Calculated properties

Bi2Se2Te, two-dimensional structure, 180°-twisted bilayer, Se-on-Te stacking by HSE06@PBE => VBM depth below vacuum 5.7 eV
4H-ZnS by DFT (PBE) => average volume per atom 20 A^3/atom [experimental value: volume = 19.81 Å³/atom (4-layer polytype, diffraction)]
Sn2CSi (P-4m2) by r2SCAN meta-GGA => heat of formation 0.7 eV atom⁻¹
PtSe2, two-dimensional structure, parallel-stacked bilayer with Se directly above non-interfacial Se by HSEsol => electron affinity 4.6 eV
NbTaCN (P3m1), (2+2) SL by WC (remark: doubtful: it includes the strain energy of another functional's geometry) => heat of formation -0.8 eV atom⁻¹
MoTe2, two-dimensional structure, 2L, θ = 180°, Te-over-hollow registry by rev-vdW-DF2 => electron affinity 4.0 eV
WTe2, two-dimensional structure, 2L, θ = 180°, Te-over-hollow registry by rev-vdW-DF2 => calculated band gap 1.1 eV
SnCsI2Br (Pmmm) by DFT (PBEsol) => heat of formation -1.2 eV atom⁻¹
otavite (CdCO3) (R-3c) by DFT (PBE) (remark: doubtful: it includes the strain energy of another functional's geometry) => heat of formation -1.4 eV atom⁻¹ [experimental value: formation enthalpy = -749.1 kJ/mol (otavite, 298 K)]
GaInMn6C2 (Fm-3m), (1+1) SL by DFT (PBEsol) => heat of formation -0.1 eV atom⁻¹
In2AlGaSb2As2 (Pm), 1 + 1 superlattice by DFT (PBEsol) => density 5.228 g/cm3, average nearest-neighbour interatomic distance 2.550 Å, lattice constant a 7.472 Å, b-axis lattice constant 4.329 Å, length of lattice vector c 7.490 Å, angle between the a and c axes of the conventional cell 109.3 °
half-Heusler PtTiGe by DFT (PBE) => harmonic mean of the directional hole effective masses 0.652 m0
ZrWSn2Se4S4 (C2/m), 1 + 1 superlattice by revPBE => mean density of states in a window of roughly ±0.4 eV centred on EF 0.431 states/eV per atom
Ru2GeSi (P21) by HSE06 hybrid DFT => calculated band gap 0.6 eV [experimental value: RuSi0.5Ge0.5 (alloy, P213): band gap = 0.2 eV (electrical transport)]
wurtzite CdS by DFT (PBE) => average volume per atom 26 A^3/atom [experimental value: volume = 25.12 Å³/atom (diffraction)]
Sb2SeTe2, two-dimensional structure, 180°-twisted bilayer, Te-on-Se stacking by PBE+D3 (remark: doubtful) => electron affinity 5.0 eV
Si3H, sheet, two layers, turned 180°, H over H by DFT-LDA => calculated band gap 0.8 eV
Co2Cu2AlIn (P3m1), 1 + 1 superlattice by DFT (PBE) => mean density of states in a window of roughly ±0.4 eV centred on EF 0.900 states/eV per atom, spin polarisation in the vicinity of the Fermi level -54.36 %, largest single-site spin moment (m_max) 1.491 Bohr magnetons
HfSe2, two-dimensional structure, 2L, θ = 180°, Se atop Se by HSE06+D3(BJ)-ATM => calculated band gap 1.0 eV
BiSbTe3, sheet, two layers, parallel, Te over a deeper Te by PBE+D3(BJ) => interlayer binding energy Eb of the two sheets 0.459 J m⁻²
NiCuRu4 (P-3m1), (1+1) SL by PET-OMat-S (machine-learned potential) => average volume per atom 13 A^3/atom
NbTaLi2O6 (R3), (2+2) SL by DFT (PBEsol) (remark: doubtful) => me* 1.23 m0
GeSnO4 (P21/m) by DFT (PBEsol) => average volume per atom 12 A^3/atom
AlGaB4N6 (Pm), 2 + 2 superlattice by HSE06@PBE => calculated band gap 4.1 eV
PtNiCo2Fe2 (P4mm), (1+1) SL by MACE-MPA-0 (machine-learned potential) => incompressibility 188 GPa
WS2, sheet, two layers, turned 180°, S over S by DFT-LDA => calculated band gap 1.6 eV
Tl2O, two-dimensional structure, parallel bilayer, Tl-on-O stacking by PBEsol+D3(BJ) => calculated band gap 0.8 eV
ZrHfSrBaO6 (P4/mmm), (2+2) SL by HSE06@PBE => calculated band gap 5.2 eV
Hg2PbZnS2Te2 (P3m1), (3+3) SL by r2SCAN meta-GGA (remark: doubtful) => calculated band gap 0.0 eV
NbTaAsP (Pm), (2+2) SL by WC => mean density of states in a window of roughly ±0.4 eV centred on EF 0.245 states/eV per atom
VCsBr3 (P63/mmc) by r2SCAN meta-GGA (remark: not the ground state) => lattice constant a 7.628 Å, length of lattice vector c 6.485 Å, density 4.305 g/cm3, average nearest-neighbour interatomic distance 2.884 Å, average distance d_avg from Br to the 2 nearest atoms 2.651 Å [experimental value: a = 7.56, c = 6.32 Å (CsNiCl3 type)]
Al4N2PAs (Pm) by PW91 => mean density of states in a window of roughly ±0.4 eV centred on EF 0.081 states/eV per atom